## HfZrZn2Ga4 (I4/mmm), +0.5% biaxial strain in the (110) plane
LDA results
computed bandgap energy: 0.00 eV

## Ba2Lu2O5 (Ima2)
PBEsol+D3(BJ) results
remark: doubtful: it includes the strain energy of another functional's geometry
heat of formation: -3.42 eV/atom

## VRu2MoN4 (P-3m1)
SevenNet-0 (machine-learned potential) results
lowest ω$_{opt}$(Γ) (< 0 if imaginary): -67.68 cm⁻¹

## Rh$_5$Co (P4/mmm), -3% uniaxial strain along [001], other dimensions held
r2SCAN results
computed bandgap energy: 0.00 eV

## ZnTe (Pnma), at 0.5 GPa
r2SCAN results
lattice parameter a: 8.909 Å
b-axis lattice constant: 4.250 Å
c-axis length: 6.304 Å
density ρ: 5.371 g/cm³
average nearest-neighbor distance: 2.588 Å
min. Te–1NN distance: 2.588 Å
measured: ZnTe (zincblende, F-43m) at ambient pressure: density = 5.72 g/cm³ (300 K)

## KSmSe2 (R-3m), +1% uniaxial strain along [11-20]
r2SCAN results
mean density of states in a window of roughly ±0.2 eV centred on E$_F$: 0.664 states/eV per atom
mean Fermi velocity ⟨v$_F$⟩: 0.916 10⁵ m/s
near-E$_F$ spin polarization: 99.97 %
largest single-site spin moment (m$_{max}$): 5.020 μB

## Na2I3BrF2 (I4mm)
PBEsol results
V/N: 28.0 Å³ per atom

## MgZnHfO$_4$ (Cm)
PBEsol results
remark: doubtful: two programs disagree under PBEsol
RI at 193 nm: 1.944

## coesite (SiO2) (C2/c)
MACE-MPA-0 (machine-learned potential) results
V/N: 11.9 Å³ per atom
measured: volume = 11.39 Å³/atom (diffraction)

## Au9CuAg2 (Cmmm), at 4 GPa
HSE06 results
computed bandgap energy: 0.00 eV

## ZrPdAuIn (F-43m), +2% biaxial strain in the (111) plane, other dimensions held
LDA results
mean density of states in a window of roughly ±0.2 eV centred on E$_F$: 0.472 states/eV per atom
mean Fermi velocity ⟨v$_F$⟩: 5.634 10⁵ m/s

## La$_2$CoNiCu$_2$Si$_4$ (P4mm), +3% biaxial strain in the (110) plane
LAK results
computed bandgap energy: 0.00 eV

## CaTiGe2O7 (C2), -1% biaxial strain in the (001) plane
HSE06 results
computed bandgap energy: 5.02 eV

## Sc$_3$IrO$_6$ (R-3)
PBEsol results
remark: doubtful
electron band mass: 2.60 m_e

## HTT La$_2$NiO$_4$, +1.5% uniaxial strain along [001]
PBEsol+DMFT results
remark: not the ground state
computed bandgap energy: 0.74 eV
measured: unstrained La2NiO4 (K2NiF4 type, I4/mmm): band gap = 4.0 eV

## V$_3$Te$_4$ (R-3)
PET-OMat-S (machine-learned potential) results
lowest ω$_{opt}$(Γ) (< 0 if imaginary): 52.98 cm⁻¹

## TiNbMo2O6 (R3), on the lattice of TiVMo2O6
PBEsol results
computed bandgap energy: 0.00 eV

## Rn (Im-3m), at 3 GPa
HSE06+D3 results
V/N: 49.8 Å³ per atom

## Pt$_2$CuAl (Cmmm)
PBEsol results
remark: without LO-TO splitting
highest optical phonon frequency at Γ: 280 cm⁻¹

## Sn3AsO4F3 (R3)
PBEsol results
V/N: 17.4 Å³ per atom

## In$_4$Co (Ibam), on the lattice of Mg4Co
HSE06 results
remark: doubtful
magnetic moment: 0.28 μB/atom

## delafossite YCuO$_2$ (R-3m), -2.4% biaxial strain in the (10-10) plane
PBEsol results
computed min. direct gap: 2.564 eV

## HfZr2TiN2 (Amm2)
WC results
mean density of states in a window of roughly ±0.2 eV centred on E$_F$: 0.504 states/eV per atom

## PtTaNbTe$_6$ (Cm), +3% biaxial strain in the (001) plane
rVV10 results
computed bandgap energy: 0.00 eV